Task: estimate the r2SCAN+rVV10 result for Sc2 Se4 Sn1 (Pnma).
Answer: mean atomic volume 24 Å3/atom

Q: What does r2SCAN+rVV10 give for Ag3Ru4Te8SBr (Pmn21)?
A: The mean atomic volume is 23 Å3/atom.

Task: estimate the r2SCAN meta-GGA result for Ba3SbN (P63/mmc).
Answer: mean atomic volume 34 Å3/atom

Q: What does r2SCAN meta-GGA give for Cr1 Ga1 Sc1 V1 (F4̄3m)?
A: The mean atomic volume is 17 Å3/atom.

When CaGa2O4 (P21/c) is measured, the volume is 13.29 Å³/atom (diffraction).
Q: What does r2SCAN meta-GGA give for calcium gallate (Cmcm)?
A: The mean atomic volume is 10 Å3/atom.

Q: What does r2SCAN meta-GGA give for Be4AlAsSe4 (I-4)?
A: The mean atomic volume is 18 Å3/atom.

Task: estimate the HSE06 hybrid DFT result for Ba5 O6 Sr1 (Cmmm).
Answer: mean atomic volume 21 Å3/atom

Q: What does r2SCAN+rVV10 give for Au1 Cs6 In5 Rb2 Tl6 (R3̄c)?
A: The mean atomic volume is 42 Å3/atom.

Task: estimate the DFT (PBEsol) result for B4 C2 Hf3 Mg1 (R3̄m).
Answer: mean atomic volume 11 Å3/atom

Q: What does r2SCAN+U give for AgPb2Zn2GaW2O12 (Pm)?
A: The mean atomic volume is 15 Å3/atom.

Q: What does r2SCAN meta-GGA give for Ag2 Ru3 S1 Te6 (Pm)?
A: The mean atomic volume is 22 Å3/atom.

Q: What does r2SCAN+rVV10 give for Bi2 F12 Hg4 Ta1 (P1)?
A: The mean atomic volume is 18 Å3/atom.

Q: What does r2SCAN meta-GGA give for Ca1 Li1 O6 Sb1 Si1 (P4₂/n)?
A: The mean atomic volume is 10 Å3/atom.

Q: What does r2SCAN meta-GGA give for Al2 Mo3 O8 (P6₃mc)?
A: The mean atomic volume is 10 Å3/atom.

Task: estimate the DFT (PBEsol) result for Cd1 Cs6 Ge6 Tl6 (R3̄).
Answer: mean atomic volume 38 Å3/atom

Task: estimate the r2SCAN meta-GGA result for GePo7O16 (C2/c).
Answer: mean atomic volume 14 Å3/atom